We ran DFT-PBE on Li5Ta3Cr3 [No. 63] and found that its volume is 16.0 Å³/atom.

When SnSSe [C2/m] is calculated with PET-OMat-S+D3(BJ) (machine-learned potential), the volume is 24.4 Å³/atom.

When ordered LaTa0.5Nb0.5O4 [No. 3] (-0.5% uniaxial strain along [001]) is calculated with DFT-PBEsol, the effective mass of electrons is 2.25 m_0.

We ran DFT-PBEsol on ordered HfSn0.5Si0.5O4 [No. 2] (-1% biaxial strain in the (010) plane) and found that its volume is 10.9 Å³/atom.

When ordered Cu2Sn0.5Si0.5O4 [No. 10] (+1.5% biaxial strain in the (001) plane) is calculated with PET-OMat-S (machine-learned potential), the strain energy is 3.579 meV atom⁻¹ and the mean in-plane stress (negative in compression) is 3.467 GPa.

When CdZnSn2Sb4 [Aem2] is calculated with DFT-HSE06, the calculated E_gap is 0.00 eV.

When CoAg [No. 166] is calculated with DFT-PBEsol, the volume is 13.7 Å³/atom.

When fcc tantalum is calculated with SCAN, the density of states N(E) averaged over approximately EF ± 0.2 eV is 1.130 states/eV per atom and the average Fermi velocity is 6.023 10⁵ m/s.

When α-silicon nitride [No. 159] (+2% biaxial strain in the (0001) plane) is calculated with GFN1-xTB (tight binding), the calculated smallest direct gap is 4.471 eV. As measured, unstrained Si3N4 (P31c) has an optical gap of 5.6 eV (powder, diffuse reflectance edge).

We ran DFT-PBEsol on Ti3C2Sn MAX phase and found that its ρ_calc is 6.107 g cm⁻³, its average distance from each atom to its closest neighbor is 2.243 angstrom, its unit cell dimension a is 3.116 angstrom, its c-axis lattice parameter is 18.52 angstrom and its mean Sn-site bond distance (CN = 6) is 2.937 angstrom. Experiment gives Ti3C2Sn (P63/mmc) a density of 5.95 g/cm³ (theoretical density from lattice parameters) and a = 3.134, c = 18.641 Å (polycrystal).

When tungsten disulfide [No. 194] (-1.5% uniaxial strain along [1-100]) is calculated with DFT (LDA) (remark: doubtful), the effective mass of electrons is 0.47 m_0.

We ran DFT-PBE on stannite Cu2CdSiTe4 [I-42m] and found that its volume is 28.9 Å³/atom.

When GeSb2SeTe3 [No. 160] (-2.4% uniaxial strain along [0001]) is calculated with DFT-PBEsol, the avg. transverse strain εT is 0.791 %.

When Sr3Bi4 [No. 43] is calculated with SevenNet-0 (machine-learned potential), the volume is 37.0 Å³/atom.

We ran DFT-r2SCAN on In2Ga3AlSb6 [No. 156] (-0.5% biaxial strain in the (0001) plane) and found that its volume is 30.8 Å³/atom.

When ScRuZn2 [No. 225] is calculated with SevenNet-0 (machine-learned potential), the volume is 15.7 Å³/atom.